First-principles data

compound & space group & case & lab value & theory & remark & result \\
\hline
rhombohedral Bi & - & - & - & PBE & doubtful & electronic DOS in a window of about ±0.2 eV centered on the Fermi energy 0.079 states/eV per atom \\
SrAg5 & P6/mmm & - & volume = 21.29 Å³/atom (diffraction) & PBEsol & - & volume 20.8 Å^3/atom \\
NaBiNb$_{2}$O$_{6}$ & P4mm & - & - & MACE-MPA-0 (machine-learned potential) & - & volume 13.5 Å^3/atom \\
CrNi3Tl2Se4 & P-4m2 & - & - & r²SCAN & doubtful & computed E$_{g}$ 0.00 eV \\
YSc$_{2}$AlN$_{4}$ & R-3m & - & - & PBEsol & - & formation energy per atom -1.74 eV atom⁻¹ \\
Si$_{7}$Ge & P-43m & biaxially strained by +2.4% in the (001) plane & - & HSE06@PBE & - & computed minimum direct energy gap 0.746 eV \\
wurtzite ZnO & P6$_{3}$mc & -2% axial strain in the [11-20] direction & - & Tersoff (force field) & - & E(ε) − E(0) 2.712 meV per atom; uniaxial stress (+ tensile, − compressive) -3.914 GPa \\
Zr3GeO8 & I-42m & - & - & PBEsol & - & computed E$_{g}$ 4.04 eV \\
TaMoSeTe$_{3}$ & - & isolated sheet, in-plane uniaxial ε = +2%, ⊥ shortest lattice translation, other dimensions kept constant & - & r²SCAN & doubtful & E$_{vac}$ − E$_{F}$ 5.08 eV \\
ZrSiC$_{2}$ & P3m1 & P3m1-ordered, unlike-pair fraction 12% & - & PBE & - & configurational energy (P63mc ordering taken as zero) -67.95 meV per atom \\
TaW$_{2}$MoSe$_{8}$ & Pmm2 & biaxially strained by +2% in the (010) plane & - & r2SCAN+rVV10 & doubtful & electronic DOS in a window of about ±0.4 eV centered on the Fermi energy 0.234 states/eV per atom \\
CdNiCr3O8 & R-3m & - & - & PBE+U & - & formation energy per atom -1.73 eV atom⁻¹ \\
ScTaC$_{2}$ & R-3m & - & - & SevenNet-0 (machine-learned potential) & - & volume 12.1 Å^3/atom \\
Ba$_{2}$HgFeS$_{4}$ & P4/mmm & biaxially strained by -0.5% in the (110) plane & - & HSEsol & - & maximum site-projected spin moment 3.268 μ_B \\
tetragonal PbTiO$_{3}$ & - & +1.6% axial strain in the [001] direction & - & revPBE & - & E(ε) − E(0) 0.191 meV per atom; uniaxial stress (+ tensile, − compressive) 0.549 GPa \\
Rb$_{2}$Ni$_{2}$Si$_{2}$O$_{7}$ & P-31m & - & - & r²SCAN & - & net magnetic moment μ 0.00 μB per atom \\